HSE06 hybrid DFT predicts that orthorhombic yttrium germanide (YGe$_3$) (space group Cmcm) (at 4 GPa) has a theoretical electronic band gap of 0.00 eV.
rVV10 predicts that monoclinic C$_{10}$H$_8$As$_3$O$_6$Nb (space group C2) (remark: doubtful) has a harmonic average of the effective mass of holes over crystal directions of 5.829 m_e.
PET-MAD-S 1.6+D3(BJ) (machine-learned potential) gives monoclinic C$_3$H$_9$ClGe (space group P2$_1$/m) (at 4 GPa) a V/N of 8.5 Å³/atom.
r2SCAN meta-GGA predicts that IrPdGe (space group P4/nmm) (-1% biaxial strain in the (100) plane) has a near-Fermi-level density of states (DOS, window half-width ≈ 0.2 eV) of 0.636 states/eV per atom, an elastic strain energy of 2.604 meV per atom and an average in-plane normal stress (+ tensile, − compressive) of -2.514 GPa.
r2SCAN meta-GGA predicts that CaRhF6 (space group R-3m) has a V/N of 12.2 Å³/atom.
HSE06 hybrid DFT gives monoclinic ordered PbCd$_2$Se$_{1.5}$Te$_{1.5}$ (space group Cm) a theoretical lowest direct bandgap of 1.747 eV.
AM05 gives rhombohedral ordered Cd$_{0.75}$Zn$_{0.25}$Te (space group R3m) a harmonic average of the effective mass of holes over crystal directions of 0.167 m_e.
r2SCAN+D3(BJ) predicts that trigonal C$_6$H$_{10}$O$_3$ (space group P3$_2$) (at 4 GPa) has a lattice parameter a of 8.982 Å, a c-axis lattice parameter of 5.698 Å, a mass per unit volume of 1.629 g/cm^3, a mean distance to the closest neighbouring atom of 1.125 Å, a smallest first-neighbour distance of oxygen of 0.982 Å and a longest O bond length in the first coordination shell of 1.458 Å. When C6H10O3 (P32) at ambient pressure is measured, a = 9.834, c = 5.995 Å (180 K, diffraction).
HSE06 hybrid DFT predicts that tetragonal barium vanadium oxide (BaV$_5$O$_8$) (space group P4/m) (lattice fixed to that of BaNb$_5$O$_8$) has a near-Fermi-level density of states (DOS, window half-width ≈ 0.4 eV) of 0.184 states/eV per atom.
r2SCAN meta-GGA gives orthorhombic Ni-Pd-Ga compound Ni$_3$Pd$_3$Ga$_2$ (space group Pmmm) a magnetization M of 0.22 μ_B/atom.
r2SCAN meta-GGA gives orthorhombic Ni-Cu-In compound Ni$_2$CuIn$_5$ (space group Imm2) (at 12 GPa) a c-axis lattice parameter of 22.12 Å, a mass per unit volume of 9.114 g/cm^3, a mean distance to the closest neighbouring atom of 2.617 Å, a smallest first-neighbour distance of indium of 2.563 Å, a longest In bond length in the first coordination shell of 3.095 Å and a volume change of -12.77 %.
HSE06 hybrid DFT gives tetragonal Cs$_2$GeCl$_5$Br (space group I4mm) (+3% strain along the [001] axis, no transverse cell relaxation) a theoretical electronic band gap of 3.36 eV.